{"compound": "Al1 Cu1 Se2", "space_group": "Amm2", "system": "ε_biax = +2% in the (001) plane", "experimental value": "unstrained Al1 Cu1 Se2 (chalcopyrite, I-42d): density 4.7 g/cm³", "method": "rev-vdW-DF2", "lattice parameter a [angstrom]": 3.626, "b [angstrom]": 3.601, "unit-cell parameter c [angstrom]": 12.84, "ρ_calc [g/cc]": 4.923, "mean NN distance [angstrom]": 2.514, "shortest Al–neighbor distance in the first coordination shell [angstrom]": 2.414}
{"compound": "O6 Si2 Sn1", "space_group": "C2", "method": "r2SCAN meta-GGA", "calculated direct band gap [eV]": 4.190}
{"compound": "O4 Rb1 Ti1 Y1", "space_group": "I4mm", "system": "same cell size and shape as RbLaTiO4", "method": "DFT (PBEsol)", "mean NN distance [angstrom]": 2.165, "average nearest-neighbor distance at the 8-coordinate Y site [angstrom]": 2.508}
{"compound": "Ga1 Te1", "system": "sheet", "method": "PET-OMAD-S (machine-learned potential)", "E_f [eV per atom]": -0.30}
{"compound": "C1 Si1 Ti2", "space_group": "Pmm2", "method": "DFT (PBEsol)", "N(E) within ~0.2 eV of E_F [states/eV per atom]": 0.584, "average Fermi velocity [10⁵ m/s]": 2.349}
{"compound": "Ni2 Sc2 Sn1", "space_group": "P4/mbm", "experimental value": "a = 7.093, c = 3.38 Å (diffraction)", "method": "DFT (PBE)", "lattice parameter a [angstrom]": 7.115, "unit-cell parameter c [angstrom]": 3.404, "ρ_calc [g/cc]": 6.282, "mean NN distance [angstrom]": 2.631}
{"compound": "Hf1 Mg2", "space_group": "Fd-3m", "method": "MACE-MPA-0 (machine-learned potential)", "remark": "without LO-TO splitting", "highest phonon wavenumber at q = 0 (without LO–TO splitting) [cm⁻¹]": 383}
{"compound": "L11 NiCu", "system": "P = 3 GPa", "method": "EAM (force field)", "V/N [Å^3/atom]": 11.2}
{"compound": "B-Ta2O5", "experimental value": "Ta2O5 (Amm2): band gap 4.0 eV (powder, diffuse reflectance)", "method": "DFT (PBE)", "calculated band gap E_g [eV]": 3.08}
{"compound": "Hf1 Se6 Sn1 Zr1", "space_group": "P3m1", "method": "r2SCAN+D3(BJ)", "V/N [Å^3/atom]": 25.7}
{"compound": "Cd6 S1 Se4 Te1", "space_group": "P3m1", "method": "DFT (PBE)", "bulk modulus K [GPa]": 43}
{"compound": "BiAlO3", "space_group": "R-3c", "method": "HSE06@PBE", "calculated direct band gap [eV]": 3.688}
{"compound": "InGaAl2O6", "space_group": "Cm", "system": "+4.5% biaxial strain in the (100) plane, other dimensions held", "method": "PBE+D3(BJ)", "remark": "doubtful", "harmonic mean of the directional hole effective masses [mₑ]": 3.329}
{"compound": "Ca1 Ga1 Ge1 H1", "space_group": "P3m1", "system": "ε_biax = +1% in the (0001) plane", "method": "PET-OMAD-S (machine-learned potential)", "total energy per atom referenced to zero strain [meV atom⁻¹]": 1.580, "average in-plane normal stress (+ tensile, − compressive) [GPa]": 1.463}
{"compound": "Cd1 Hg1 S8 Zn6", "space_group": "P3m1", "method": "DFT (PBEsol)", "harmonic mean of the directional hole effective masses [mₑ]": 0.452}
{"compound": "Ti1 V2", "space_group": "Fd-3m", "system": "-0.75% uniaxial deformation along [111]", "method": "MEAM (force field)", "total energy per atom referenced to zero strain [meV atom⁻¹]": 0.462, "uniaxial stress (+ tensile, − compressive) [GPa]": -1.318}
{"compound": "Al1 As4 Ga1 In2", "space_group": "I-4", "method": "DFT (PBEsol)", "calculated direct band gap [eV]": 0.354}
{"compound": "CrNbO4", "space_group": "Cmmm", "system": "+2.25% uniaxial strain along [010], other dimensions held", "method": "DFT (PBE)", "net magnetic moment μ [μ_B/atom]": 0.50}
{"compound": "Co1 Fe3", "space_group": "R-3m", "system": "+0.5% uniaxial deformation along [11-20]", "method": "DFT (PBE)", "unit-cell parameter c [angstrom]": 24.21, "ρ_calc [g/cc]": 8.695, "mean NN distance [angstrom]": 2.466, "shortest Co–neighbor distance in the first coordination shell [angstrom]": 2.484, "maximum distance from Co to its first-shell neighbors [angstrom]": 2.496, "⟨ε_⊥⟩ [%]": -0.105}
{"compound": "Fe1 Ni6 V1", "space_group": "Fm-3m", "method": "PET-OMat-S (machine-learned potential)", "shear modulus (VRH average) [GPa]": 95.51, "Young's modulus E in the Hill approximation [GPa]": 246.4, "C11 [GPa]": 275.8, "C12 [GPa]": 155.5, "C44 [GPa]": 130.2}
{"compound": "In6 O12 W1", "space_group": "R-3", "method": "HSE06@PBE", "calculated direct band gap [eV]": 3.652}
{"compound": "Mo3 Nb1 S8", "space_group": "P-6m2", "system": "ε_biax = +1.5% in the (0001) plane", "method": "GFN1-xTB (tight binding)", "remark": "doubtful: it relaxed to a cell whose proportions differ from the given one's by over 8%", "N(E) within ~0.4 eV of E_F [states/eV per atom]": 0.236, "total energy per atom referenced to zero strain [meV atom⁻¹]": 4.351, "average in-plane normal stress (+ tensile, − compressive) [GPa]": 2.540}
{"compound": "Bi1 O3 Ti1", "space_group": "Pm-3m", "method": "DFT (PBEsol)", "remark": "without LO-TO splitting", "highest phonon wavenumber at q = 0 (without LO–TO splitting) [cm⁻¹]": 546}
{"compound": "As1 Bi1 Ni2 Zn2", "space_group": "P4mm", "method": "DFT (PBEsol)", "ρ_calc [g/cc]": 9.624, "mean NN distance [angstrom]": 2.561, "lattice parameter a [angstrom]": 3.574, "unit-cell parameter c [angstrom]": 7.185, "average nearest-neighbor distance at the 5-coordinate Bi site [angstrom]": 2.681}